First-principles data

When monoclinic BeMnAsCl (No. 8) (in the unit cell of BeMnPCl) is calculated with rev-vdW-DF2, the highest spin magnetic moment among all atomic sites is 4.212 Bohr magnetons.
When Hg5SeTe4 (I4/mmm) is calculated with PET-OMAD-S (machine-learned potential) (remark: without LO-TO splitting), the highest phonon wavenumber at q = 0 (without LO–TO splitting) is 139 1/cm.
We ran DFT (PBE) on WMn2Sn (Fm-3m) and found that its a-axis length is 6.093 Å, its mass per unit volume is 12.11 g/cm³ and its average distance from each atom to its closest neighbor is 2.638 Å. In the lab, it shows a = 6.317 Å (diffraction).
When orthorhombic HfTa₃CN₃ (No. 38) is calculated with DFT (PBEsol), the density of electronic states g(E) within roughly 0.2 eV on either side of the Fermi level is 0.289 states/eV per atom.
When Cd4CBr4 (I4/mmm) is calculated with PET-OMat-S (machine-learned potential), the V/N is 22.5 Å3/atom.
When trigonal VSn₂S₆ (No. 164) (biaxial ε∥ = -1%, (0001) plane) is calculated with DFT (LDA), the net spin moment is 0.11 μB/atom.
When orthorhombic In₃P₂As (No. 44) is calculated with DFT (PBEsol), the calculated band gap is 0.21 eV.
We ran HSE06@PBE on tetragonal Ba₃SnS₅ (No. 140) (biaxial ε∥ = +1%, (001) plane) and found that its calculated minimum direct energy gap is 2.708 eV.
When cubic PbHfO₃ (lead hafnium oxide) (No. 221) (in the unit cell of PbTiO₃) is calculated with DFT (PBEsol), the me* is 0.24 m₀.
When hexagonal Ni₃GaBi (No. 187) is calculated with DFT (LDA), the calculated band gap is 0.00 eV.
We ran DFT (PBE) on monoclinic B₂NP (No. 8) and found that its mass per unit volume is 3.057 g/cm³, its average distance from each atom to its closest neighbor is 1.668 Å, its a-axis length is 10.10 Å, its unit cell dimension b is 5.807 Å, its lattice parameter c is 5.927 Å and its β (conventional cell) is 123.6 °.
We ran HSE03 on a nanosheet of PbMnCl₂I₂ (biaxial in-plane strain ε = +2.4%) and found that its calculated band gap is 3.47 eV.
When Mo4SeTe7 (P3m1) is calculated with rev-vdW-DF2, the formation energy is -0.30 eV atom⁻¹.
We ran DFT (LDA) on orthorhombic CdCl₂ (cadmium dichloride) (No. 58) and found that its elastic-constant Debye temperature TD is 200.6 K.
We ran PET-OMat-S (machine-learned potential) on monoclinic ordered Sc₀.₇₅In₀.₂₅N (No. 12) and found that its V/N is 11.9 Å3/atom.
When TiTe (F-43m) is calculated with DFT (r2SCAN) (remark: doubtful: it includes the strain energy of another functional's geometry), the total energy with respect to the NiAs structure type is 277.6 meV per atom.
When rhombohedral Ni₄AuCuSn₂ (No. 166) (biaxial ε∥ = -3.6%, (101̄0) plane) is calculated with DFT (PBE), the V/N is 14.0 Å3/atom.
When Y6Fe4Pd13 (Im-3m) is calculated with DFT (PBE), the net spin moment is 0.58 μB/atom.
When tetragonal ordered Mg₀.₂₅Zn₀.₇₅O (No. 121) (biaxial ε∥ = +2.4%, (001) plane) is calculated with PBE0@PBE, the calculated minimum direct energy gap is 3.720 eV. Experiment gives Mg0.25Zn0.75O (alloy, P63mc) a band gap of 3.83 eV (film, optical absorption).
When hexagonal ferrous telluride is calculated with DFT (PBE), the density of electronic states g(E) within roughly 0.2 eV on either side of the Fermi level is 0.999 states/eV per atom, the spin polarization near the Fermi level is -33.80 % and the highest spin magnetic moment among all atomic sites is 1.928 Bohr magnetons. When FeTe (P4/nmm) is measured, the ordered moment is 2 μB (for Fe, approximate, slightly off-stoichiometric).
We ran DFT (PBEsol) on In2Al2P3Sb (Cmm2) (Cmm2 order) and found that its V/N is 24.8 Å3/atom.
We ran GLLB-SC on Li5SbO5 (C2/m) (-3% uniaxial strain along [001]) (remark: doubtful) and found that its directionally averaged hole effective mass (harmonic mean) is 1.387 m₀.
We ran DFT (LDA) on InSbSe2Te (R3m) and found that its V/N is 26.6 Å3/atom.
When tetragonal SrPdZnGe₂ (No. 119) is calculated with PET-OMat-S (machine-learned potential), the V/N is 20.3 Å3/atom.
When cubic ZnAlC (No. 216) is calculated with PBE+D3, the formation energy is 0.81 eV atom⁻¹.
We ran MACE-MPA-0 (machine-learned potential) on tetragonal BaAg₂O₂ (No. 141) (in the unit cell of SrAg₂O₂) (remark: without LO-TO splitting) and found that its highest phonon wavenumber at q = 0 (without LO–TO splitting) is 564 1/cm.
When a nanosheet of CoOCl is calculated with AM05 (remark: doubtful), the density of electronic states g(E) within roughly 0.2 eV on either side of the Fermi level is 0.262 states/eV per atom.
We ran HSE06@PBE on a nanosheet of ordered W₀.₅Mo₀.₅Se₂ and found that its calculated band gap is 1.99 eV.
We ran PET-OMat-S+D3(BJ) (machine-learned potential) on A-type Lu2O3 (P-3m1) and found that its elastic constant C44 is 94.17 GPa.
We ran DFT (r2SCAN) on orthorhombic Ti₃CN₂ (No. 69) and found that its mass per unit volume is 5.225 g/cm³ and its average distance from each atom to its closest neighbor is 2.120 Å.
We ran DFT (LDA) on cubic CsKO (No. 216) (remark: without LO-TO splitting) and found that its highest phonon wavenumber at q = 0 (without LO–TO splitting) is 193 1/cm.
We ran DFT (PBE) on rhombohedral ordered Sc₀.₅Ga₀.₅N (No. 166) and found that its formation energy is -1.12 eV atom⁻¹.